First-principles data

r²SCAN predicts that GaAl [Cmcm] has a crystallographic density Dx of 4.80 g/cm^3, an E_coh of 3.16 eV/atom and a density of states at the Fermi energy of 0.352 per eV per atom.
r2SCAN+rVV10 gives PbLa6HfO12 (lead lanthanum hafnium oxide) [R-3] a compression modulus of 123 GPa.
r²SCAN predicts that the (110) surface of Sc3Rh5B2 (scandium rhodium boride) [P4/mbm] has a vacuum work function of 3.5 eV.
When Hf3N4 (I-43d) is measured, the volume is 10.75 Å³/atom (diffraction). GGA-PBEsol predicts that Hf3N4 (hafnium nitride) [C2/m] has a volume per atom of 13 Å3/atom.
the study of a defect (r2SCAN+rVV10, against HSE06's band edges) gives interstitial H in Cu2MgSiTe4 [I-4] a defect formation enthalpy at mid-gap EF under the growth conditions most favourable to the defect of 1.53 eV.
r2SCAN+rVV10 gives LiCd2Zn2AlS6 [P1] a crystallographic density Dx of 3.81 g/cm^3, an E_hull (compound itself excluded from the hull) of 10 meV per atom and an E_coh of 3.55 eV/atom.
HSE gives Mg5Cd3Hf3SnO16 [P1] a calculated bandgap of 4.5 eV.
HSE06, as a correction to r2SCAN+rVV10 predicts that the (010) surface of NaAgF4 (sodium silver fluoride) [Cmc21] has an IP_HSE06 of 10.22 eV and an EA (HSE06, most stable surface) of 6.63 eV.
r²SCAN gives Hf2ON2 [C2/c] a crystallographic density Dx of 10.66 g/cm^3 and an E_coh of 7.43 eV/atom.
HSE gives FeSi22O44(PO4) [P1] a calculated bandgap of 4.9 eV.
When K2Cu2ThS4 (C2/m) is measured, the band gap is 2.17 eV (optical measurement). HSE predicts that K2Cu2ThS4 (potassium copper thorium sulfide) [C2/m] has a calculated bandgap of 2.1 eV.
r²SCAN predicts that the intermetallic Ta2NbW5Os(11-2) surface [C2/m] has a surface formation energy of 3.1 J m⁻².
HSE predicts that GaAlAs2O8 [P-1] has a calculated direct gap Eg^dir of 4.23 eV and a calculated fundamental gap including spin–orbit effects of 4.22 eV.
r²SCAN predicts that the V2TeO7(100) surface [P213] has an ionization potential of 7.7 eV.
r2SCAN+rVV10 predicts that ZnIn2(P2S6)2 [P2] has an E_form of -0.5 eV/atom.
HSE gives calcite-type GaBO3 a calculated bandgap of 6.2 eV.
r²SCAN predicts that the Ca3Y2GeS4(40-1) surface [C2/m] has a surface formation energy of 0.7 J m⁻².
r2SCAN+rVV10 predicts that Hf4Te3 (hafnium telluride) [I4/mmm] has a volume per atom of 23 Å3/atom.
HSE predicts that Ag2MgGeS4 [I-42m] has a calculated bandgap of 2.0 eV.
r²SCAN gives LaCd11 [I41/amd] an E_form of -0.2 eV/atom.
r²SCAN predicts that Li3EuNb20O31N [P1] (remark: the magnetic order is undecided) has a largest atomic magnetic moment of 6.56 Bohr magnetons, a magnetic polarization J of 0.08 T and an energy of the lowest non-ferromagnetic order relative to the ferromagnetic state of -4 meV per magnetic atom.
r²SCAN gives Be2Sn3Se3S3Cl4 [P-1] (spin-restricted) a crystallographic density Dx of 3.14 g/cm^3 and an E_coh of 3.49 eV/atom.
HSE predicts that GaSi2As [R3m] has a calculated bandgap of 1.3 eV.
r2SCAN disordered spins predicts that RbMnZnAs2 [I-4m2] (transition: Curie) has a Curie temperature TC in the mean-field approximation from the spin-disordered state of 1110 K.